Calculated properties

[PET-OMat-S+D3(BJ) (machine-learned potential)] YNbO₄ [C2/m]: mean atomic volume = 15.5 Å³ per atom; vs expt.: YNbO4 (C2/c): volume 12.22 Å³/atom (diffraction)
[GGA-PBEsol] LiVOsSn [F-43m]: mean atomic volume = 14.5 Å³ per atom
[DFT-LDA] CrCu3As2 [P-4m2] (remark: doubtful): mean atomic volume = 13.2 Å³ per atom
[GGA-PBEsol] BaSrCa₂Sn₂ [Pmn2₁]: mean atomic volume = 35.2 Å³ per atom
[SOGGA] HfPtS₂ [R-3m]: mean atomic volume = 18.6 Å³ per atom
[GGA-PBEsol] Li₅CuO₄ [C2/m], -0.5% equibiaxial strain in (100): mean atomic volume = 9.3 Å³ per atom
[GGA-PBEsol] Pb₂Ge₂SeTe₃ [R-3m]: mean atomic volume = 28.1 Å³ per atom
[HSE06 hybrid DFT] CuAgAl₂O₄ [I-4]: mean atomic volume = 11.9 Å³ per atom
[rMS-RPBEl] GaAl₂BN₄ [I-42m], 3 GPa: mean atomic volume = 9.4 Å³ per atom
[PET-OMat-S+D3(BJ) (machine-learned potential)] zinc-blende BeSe [F-43m]: mean atomic volume = 16.7 Å³ per atom
[r2SCAN meta-GGA] Cd₂MgHg₂ZnS₆ [Cm]: mean atomic volume = 24.1 Å³ per atom
[PET-OMat-S (machine-learned potential)] Ca6Ni2PdIn3 [Cmmm] (remark: doubtful: it relaxed to a cell whose proportions differ from the given one's by over 8%): mean atomic volume = 24.7 Å³ per atom
[SOGGA] InAl₃O₆ [Cm]: mean atomic volume = 10.5 Å³ per atom
[OFR2] AgZn₂AlTe₄ [I-42m], 1.5 GPa: mean atomic volume = 28.1 Å³ per atom
[SevenNet-l3i5 (machine-learned potential)] NbPdSi [I4mm]: mean atomic volume = 15.8 Å³ per atom
[PET-MAD-S 1.6 (machine-learned potential)] hcp Al [P6₃/mmc]: mean atomic volume = 16.0 Å³ per atom; vs expt.: Al (Fm-3m): volume 16.60 Å³/atom (diffraction)
[GFN1-xTB (tight binding)] B₅N₃PAs [Imm2], 2 GPa: mean atomic volume = 8.3 Å³ per atom
[SevenNet-l3i5 (machine-learned potential)] YCuOSe [P4/nmm], at 5 GPa: mean atomic volume = 15.8 Å³ per atom
[MACE-MPA-0 (machine-learned potential)] Cu2NiIn [P4/mmm]: mean atomic volume = 13.9 Å³ per atom
[SevenNet-0 (machine-learned potential)] CdGaAlSSe3 [P1], +2% biaxial strain in the (001) plane: mean atomic volume = 26.5 Å³ per atom
[GAM] Ge2SiC [R3m]: mean atomic volume = 17.2 Å³ per atom
[HSE06 hybrid DFT] BaFeO3 [Pm-3m]: mean atomic volume = 12.2 Å³ per atom; vs expt.: BaFeO3 (R3m): volume 13.08 Å³/atom (293 K, diffraction)
[PET-OMat-S (machine-learned potential)] InAlSb₂ [P3m1], -0.75% equibiaxial strain in (0001): mean atomic volume = 32.9 Å³ per atom
[PET-OMat-S (machine-learned potential)] RbY₂TlSe₄ [P-6m2]: mean atomic volume = 30.3 Å³ per atom
[WC] CsNCO [R3m]: mean atomic volume = 26.7 Å³ per atom
[PET-MAD-S 1.6+D3(BJ) (machine-learned potential)] K₂NaLiSSe [Pmm2], -1% equibiaxial strain in (100): mean atomic volume = 24.1 Å³ per atom
[rVV10] Ta2NbHfN4 [Pmm2]: mean atomic volume = 11.5 Å³ per atom
[r2SCAN+D3(BJ)] In₃Ga₃SSe₅ [Cm]: mean atomic volume = 26.7 Å³ per atom
[GGA-PBEsol] NbZrN [P4/nmm]: mean atomic volume = 14.5 Å³ per atom
[PET-OMat-S (machine-learned potential)] Li₃TaSe₂Te₂ [Cmm2], uniaxial [010] strain of -0.75%: mean atomic volume = 33.8 Å³ per atom
[r2SCAN+rVV10] Cs₂SrPb₂Se₄ [C2/m], -1% equibiaxial strain in (001): mean atomic volume = 35.4 Å³ per atom
[SOGGA] Au4CuIn [C2/m]: mean atomic volume = 16.5 Å³ per atom